PBEsol gives ordered Mn₂In₀.₅Al₀.₅C (space group P-6m2, No. 187) a mean atomic volume of 11 Å^3/atom. PBE gives rock-salt NbC (space group Fm-3m, No. 225) a mean atomic volume of 11 Å^3/atom. When NbC (Fm-3m) is measured, the volume is 11.16 Å³/atom (diffraction). PBE predicts that HfCr₈B₁₂ (space group Immm, No. 71) has a mean atomic volume of 8 Å^3/atom. GFN1-xTB (tight binding) predicts that ordered W₀.₇₅Mo₀.₂₅S₁.₇₅Se₀.₂₅ (space group P3m1, No. 156) has a mean atomic volume of 17 Å^3/atom. MS2 predicts that HfTaCN (space group P4/mmm, No. 123) has a mean atomic volume of 11 Å^3/atom. PBEsol predicts that In₂GaAs₂Sb (space group Cm, No. 8) (-0.8% isotropic strain within the (100) plane) has a mean atomic volume of 28 Å^3/atom. PET-OMat-S (machine-learned potential) predicts that Al₂InN₃ (space group P-3m1, No. 164) has a mean atomic volume of 10 Å^3/atom. r2SCAN predicts that Mo₂RuCuAl₈ (space group Pmm2, No. 25) has a mean atomic volume of 18 Å^3/atom. PET-OMAD-S (machine-learned potential) gives W₂Si₃C₅ (space group I-4m2, No. 119) (-2% isotropic strain within the (001) plane) a mean atomic volume of 11 Å^3/atom. r2SCAN gives Cd5S3Se2 (space group R3m) (-1% biaxial strain in the (0001) plane) a mean atomic volume of 26 Å^3/atom. PBEsol predicts that TiFe (space group Pm-3m) has a mean atomic volume of 12 Å^3/atom. Experimentally, it has a volume of 13.18 Å³/atom (diffraction). PBE predicts that NaBiO2 (space group C2/c) (-0.75% uniaxial strain along [001]) has a mean atomic volume of 16 Å^3/atom. Experimentally, unstrained NaBiO2 (C2/c) has a volume of 15.60 Å³/atom (diffraction). SevenNet-l3i5 (machine-learned potential) predicts that V₂CoNiSi₈ (space group R3m, No. 160) has a mean atomic volume of 14 Å^3/atom. PBE gives ordered Sn₀.₅Si₀.₅O₂ (space group C2, No. 5) a mean atomic volume of 19 Å^3/atom. LDA gives Ge₂Ga₂Te₅ (space group R3m, No. 160) (+0.75% isotropic strain within the (0001) plane) a mean atomic volume of 26 Å^3/atom. PBEsol predicts that Ba₃HfSn₂S₉ (space group Cmmm, No. 65) has a mean atomic volume of 25 Å^3/atom. PBEsol predicts that ZrTi₂CrC₄ (space group C2/m, No. 12) has a mean atomic volume of 10 Å^3/atom. PBEsol gives K2GeF6 (space group P-3m1) (-1.5% uniaxial strain along [0001]) a mean atomic volume of 14 Å^3/atom. Experimentally, unstrained K2GeF6 (P-3m1) has a volume of 14.13 Å³/atom (diffraction). PET-OMat-S (machine-learned potential) gives L10 NiCu (space group P4/mmm) a mean atomic volume of 11 Å^3/atom. GFN1-xTB (tight binding) gives CoNiSi₄ (space group R-3m, No. 166) (under uniaxial strain of +0.75% in the [11-20] direction) a mean atomic volume of 14 Å^3/atom. r2SCAN gives NaO (space group P4₂/mmc, No. 131) a mean atomic volume of 16 Å^3/atom. In experiments on NaO (P-62m), the volume is 12.48 Å³/atom (diffraction). rigid-ion Morse (force field) predicts that BaAl₂SnO₆ (space group R32, No. 155) (at p = 3 GPa) has a mean atomic volume of 11 Å^3/atom. MACE-MPA-0+D3(BJ) (machine-learned potential) predicts that InGa4P3As2 (space group R3m) has a mean atomic volume of 22 Å^3/atom. PBE predicts that MnVP₂ (space group P-3m1, No. 164) has a mean atomic volume of 13 Å^3/atom.